Simulation summary

Mn3FeCoPd2Ni [C2/m] by HISS => calculated bandgap energy 0.0 eV
SnZnSSe, Zn-site In (In_Zn) in a sheet, 1 in 9 by HSE12s (remark: doubtful: the k-mesh, or the interpolation on it, may be too coarse) => calculated widest DOS gap near the Fermi level EF 1.449 eV, total spin magnetic moment of the cell 1 Bohr magnetons, maximum spin magnetic moment on a single atom 0.159 Bohr magnetons
lutetium orthovanadate [C2/c, #15], vanadium-site Te (Te_V), 1 in 4 by r2SCAN+D3(BJ)-ATM => calculated widest DOS gap near the Fermi level EF 1.582 eV, calculated occupied-unoccupied gap 0.699 eV; vs experiment: undoped LuVO4 (I41/amd): band gap 3.79 eV (normal-incidence reflectance maximum)
MnCu2Al Heusler alloy [Fm-3m, #225], (1 1 0)-oriented surface, 4.1 Å film by LDA (remark: doubtful: it includes the strain energy of another functional's geometry) => surface energy γ 1.9 J/m2